Calculated properties

At the HSE06 level, InAlPAs (R3m) (under biaxial strain of +3% in the (0001) plane) shows a calculated band-gap energy of 1.6 eV. At the HSE12s+SOC level, RuPt2Al4 (R-3m) shows a calculated band-gap energy of 0.0 eV. According to B3LYP, Cd3Se2Te (Imm2) has a calculated band-gap energy of 1.4 eV. According to rev-vdW-DF2, Ag2ZnTiTe4 (I-4) has a calculated band-gap energy of 0.5 eV. According to HSE06, Cs2KRhF6 (Fm-3m) has a calculated band-gap energy of 4.4 eV. At the LDA level, YScIn2N4 (P4/mmm) (+3.6% biaxial strain in the (001) plane) shows a calculated band-gap energy of 0.0 eV. At the PBEsol level, Li3Sr3P2Sb (P-62m) shows a calculated band-gap energy of 0.9 eV. According to HSE06+D3(BJ), Sr2CuZn (R3m) has a calculated band-gap energy of 0.0 eV. At the HSE06 level, Ga2AsSb (P-4m2) (under biaxial strain of +2.25% in the (001) plane) shows a calculated band-gap energy of 0.6 eV. In experiments on unstrained GaAs0.5Sb0.5 (alloy, F-43m), the band gap is 0.81 eV. According to LDA+SOC, Cd3Mg2Te5 (I-4m2) has a calculated band-gap energy of 0.8 eV. Experiment gives Cd0.6Mg0.4Te (alloy, F-43m) a band gap of 2.35 eV (film, 5 K). At the SCAN0 level, gallium(III) antimonide-I shows a calculated band-gap energy of 1.4 eV. In experiments on it, the band gap is 0.8 eV (80 K, optical absorption edge). At the r²SCAN+rVV10 level, ScInN2 (Pmmn) shows a calculated band-gap energy of 2.2 eV. At the HSE06 level, NaSbW2O8 (I-4) shows a calculated band-gap energy of 3.3 eV. At the HISS level, LiCuIn2Te4 (I-4) shows a calculated band-gap energy of 2.0 eV. At the GW (G0W0@PBEsol) level, PbZn4Te2Se3 (Cm) shows a calculated band-gap energy of 1.8 eV. According to LDA, Pd7Ag (Fm-3m) has a calculated band-gap energy of 0.0 eV. At the r²SCAN level, Os2AlInO8 (P-1) shows a calculated band-gap energy of 0.0 eV. According to HSE12+SOC, La2RhCuC (P4/mmm) (on the lattice of La2RhAuC) has a calculated band-gap energy of 0.0 eV. According to HSE06, YCu5Te (P4/mmm) (lattice parameters set to YPd5Te values) has a calculated band-gap energy of 0.0 eV. At the LDA+SOC level, ZrSnSe3Te (P3m1) (on the lattice of ZrPtSe3Te) shows a calculated band-gap energy of 0.0 eV. According to PBEsol, Ag2CdZn3Al2S8 (P1) has a calculated band-gap energy of 1.8 eV. At the HSE06 level, ScRhCuSi (F-43m) shows a calculated band-gap energy of 0.0 eV. At the HSE06 level, Ag3Ga (Pm-3m) shows a calculated band-gap energy of 0.0 eV. At the HISS+SOC level, Cs5F4Cl (C2/m) ([100]–[010] shear strain: +3.38%) shows a calculated band-gap energy of 7.2 eV. According to PBEsol, La3Y3Li3Mg2Al (Imm2) has a calculated band-gap energy of 0.0 eV. According to RS-DDH, La3CuSnSe7 (P63) (-3% uniaxial strain along [11-20]) has a calculated band-gap energy of 2.1 eV. According to HSE06, Be2Zn3CdSe2Te4 (C2) ([100] axis strained uniaxially by -2%) has a calculated band-gap energy of 2.1 eV. At the HSE06 level, InAlO3 (R3m) (at 3 GPa) shows a calculated band-gap energy of 4.0 eV. At the HSE06 level, InGaP2 (C2/m) shows a calculated band-gap energy of 0.0 eV. When InGaP2 (alloy, F-43m) is measured, the band gap is 1.9 eV (295 K). At the HSE06 level, TaAsSe (Pbcm) shows a calculated band-gap energy of 0.0 eV. According to r²SCAN0, SiGe (P3m1) has a calculated band-gap energy of 1.8 eV. In the lab, Si0.5Ge0.5 (alloy, amorphous) shows an optical gap of 1.45 eV (film, hydrogenated a-Si,Ge:H, about 50 at.% Ge, glow discharge, Tauc plot). At the revTPSS level, AlSCl (P3m1) shows a calculated band-gap energy of 3.9 eV.